Calculated properties

Crystal	Symmetry	Case	Theory	Remark	Result	experiment
cubic perovskite BaZrO3	-	(110) biaxial strain, ε = -2%	DFT (PBEsol)	-	volume 14 Å³/atom	unstrained BaZrO3 (Pm-3m): volume = 14.73 Å³/atom (diffraction)
LaEuTi2O6	P4/mmm	-	DFT (PBEsol)	-	volume 12 Å³/atom	-
Ti2Cu3Al	Cmmm	-	DFT (PBEsol)	without LO-TO splitting	top optical phonon 319 cm-1	-
TiRuFeAl	F-43m	-	DFT (r2SCAN)	-	lowest optical phonon at the zone centre (negative if imaginary) 164.5 cm⁻¹	-
Cs2BaPb2Te4	C2/m	+2.4% shear, axes [001] and [010]	GW (G0W0@HSE06)	-	theoretical smallest direct gap 1.703 eV	-
CdSiO3	P2_1/c	-1% uniaxial strain parallel to [010]	DFT (PBEsol)	-	static permittivity 9	-
SnCl2F	I4/mmm	at 4 GPa	PBEsol+D3(BJ)	doubtful: the gap is so narrow that the bands may be inverted	hole mass (harmonic mean over directions) 0.394 m_e	-
GeSi5	Fmm2	-	DFT (r2SCAN)	-	volume 22 Å³/atom	-
TaWCr2C4	C2/m	-	DFT (r2SCAN)	-	density of states within about 0.2 eV of the Fermi level 0.361 states/eV per atom; spin polarisation near the Fermi level 11.78 %; largest spin moment on one atom 2.292 μB	-
MgCdZnHgS4	Pmm2	-	DD-RSH-CAM	-	theoretical band gap 2.6 eV	-
ReIr8	I4/mmm	-	PET-OMat-S (machine-learned potential)	-	shear modulus (Hill average) 208.5 GPa; Young's modulus (Hill average) 517.3 GPa; elastic constant C11 629.5 GPa; elastic constant C12 137.7 GPa; elastic constant C13 227.9 GPa; elastic constant C33 547.8 GPa	-
SnMo3S6Te2	P3m1	-	rev-vdW-DF2	-	density of states within about 0.4 eV of the Fermi level 0.136 states/eV per atom	-
Cs4Pb2Cl4IBr3	Amm2	-	AM05+SOC	-	hole mass (harmonic mean over directions) 0.416 m_e	-
Sc4ZrAg5	P4/mmm	-	vdW-DF3-opt1	-	volume 19 Å³/atom	-
Sr2SnH8	C2/m	(001) biaxial strain, ε = +1%	PET-OMAD-S (machine-learned potential)	-	volume 14 Å³/atom	-
CuCr4AlSe8	F-43m	+1% uniaxial strain parallel to [110]	DFT (PBEsol)	-	volume 20 Å³/atom	-
Ta2Co	I4/mcm	+1.5% uniaxial strain along [110]	DFT (PBEsol)	doubtful: the average over energy may be far from the value at the Fermi level itself, and can even change the other way	density of states within about 0.2 eV of the Fermi level 0.832 states/eV per atom	-
Ba4RhP	C2/m	-	DFT (r2SCAN)	-	lattice constant a 16.07 Å; lattice constant b 4.583 Å; lattice constant c 7.971 Å; density 3.913 g/cm³; mean distance to the nearest neighbour 3.080 Å; β of the conventional cell 98.95 °	-
TaNb5As6	Amm2	-	optB88-vdW	doubtful: it includes the strain energy of another functional's geometry	energy of formation -0.6 eV/atom	-
YScPt2	P4/mmm	-	DFT (PBEsol)	-	volume 19 Å³/atom	-
NbSi2	Cmcm	-	DFT (r2SCAN)	-	bulk modulus 161 GPa	NbSi2 (P6222): bulk modulus = 191.5 GPa (single crystal, resonant ultrasound spectroscopy)
SrCoAlO6	P-31c	constrained to the SrCoGaO6 lattice	PBEsol+DMFT	-	theoretical band gap 0.0 eV	-
Y2Pt2In	P4/mbm	-	SevenNet-0 (machine-learned potential)	-	shear modulus (Hill average) 24.89 GPa; Young's modulus (Hill average) 68.87 GPa; elastic constant C11 123.6 GPa; elastic constant C12 88.51 GPa; elastic constant C13 85.97 GPa; elastic constant C33 118.6 GPa	-
VIrSe4	C2/m	-	r²SCAN+rVV10	-	net moment 0.2 μB/atom	-